Computed values

[LDA] L12 MnNi3 in Pm-3m, (111) surface, 8.1 Å film: work function Φ = 4.93 eV
[PBE+D3(BJ)] MoReS4 in P-1: average DOS within approximately ±0.4 eV of the Fermi level = 0.417 states/eV per atom
[PBEsol] K4IrO4 in I4/m, (100) slab, 15.6 Å thin film: largest on-site spin moment = 1.100 Bohr magnetons
[PBE] SnGeO4 in Cmmm, neutral V_Ge center, supercell of 24 atoms: mean outward NN displacement Δr around the defect = 0.157 Å, maximum host-atom displacement = 0.258 Å
[PBE] Os2P2NCl in Pc (remark: doubtful: it includes the strain energy of another functional's geometry): heat of formation = 0.14 eV per atom
[LDA+U] CrSBr in Pmmn: largest on-site spin moment = 2.986 Bohr magnetons; vs observed: ordered moment = 3.09 μB (for Cr, at 1.8 K, by neutron diffraction, on a powder)
[PBEsol] AlGaNP in R3m, Si substituting for P, 1 in 7 (remark: doubtful): total spin magnetic moment of the cell = 0.248 Bohr magnetons, largest on-site spin moment = 0.034 Bohr magnetons
[PBE+D3(BJ)] BiSb2AsSeTe5 in Cm: volume = 30.2 Å^3/atom